Simulation summary

Calculations on CdHg3Se4 in P-43m with PET-OMAD-S+D3(BJ) (machine-learned potential) yield a cell volume per atom of 28 Å3/atom. Calculations on monoclinic ordered Ti₂Mo₀.₅W₀.₅NiSi₄ in Cm, monoclinic with PBE yield a cell volume per atom of 14 Å3/atom. With PBE, we obtain for tetragonal niobium arsenide in I4₁md, tetragonal a cell volume per atom of 18 Å3/atom. In the lab, it shows a volume of 17.39 Å³/atom (diffraction). With PET-MAD-S 1.6 (machine-learned potential), we obtain for CdMgMo2O8 in P2 a cell volume per atom of 12 Å3/atom. With PBE, we obtain for monoclinic ordered Sn₀.₇₅Si₀.₂₅O₂ in C2, monoclinic a cell volume per atom of 18 Å3/atom. Calculations on monoclinic Hf₂Ti₂AuZn in Cm, monoclinic with PBEsol yield a cell volume per atom of 18 Å3/atom. Calculations on fcc yttrium with PBEsol yield a cell volume per atom of 31 Å3/atom. As measured, Y (P63/mmc) has a volume of 33.79 Å³/atom (diffraction). With MACE-MPA-0+D3(BJ) (machine-learned potential), we obtain for Zn3Cd2HgS6 in Pm a cell volume per atom of 22 Å3/atom. With SevenNet-0+D3(BJ) (machine-learned potential), we obtain for trigonal Hf₂ZrS₆ in P3̄1m, trigonal a cell volume per atom of 22 Å3/atom. With PBEsol, we obtain for orthorhombic Fe₂Co in Fmmm, orthorhombic a cell volume per atom of 11 Å3/atom. Calculations on monoclinic ordered Al₀.₂Ga₀.₈Sb in Cm, monoclinic with PBEsol yield a cell volume per atom of 29 Å3/atom. Calculations on monoclinic BaNCSI in P2₁/m, monoclinic with PBEsol yield a cell volume per atom of 26 Å3/atom. Calculations on clinopyroxene magnesium metagermanate in C2/c, monoclinic with MACE-MPA-0 (machine-learned potential) yield a cell volume per atom of 11 Å3/atom. In experiments on it, the volume is 10.88 Å³/atom (293 K, diffraction). With r2SCAN, we obtain for cubic ordered CdSe₀.₂₅S₀.₇₅ in P4̄3m, cubic a cell volume per atom of 26 Å3/atom. With GFN1-xTB (tight binding), we obtain for monoclinic ordered Ga₀.₈Al₀.₂As in Cm, monoclinic a cell volume per atom of 24 Å3/atom. Calculations on Pb3SnTeS3 in P4/mmm with PBE yield a cell volume per atom of 29 Å3/atom.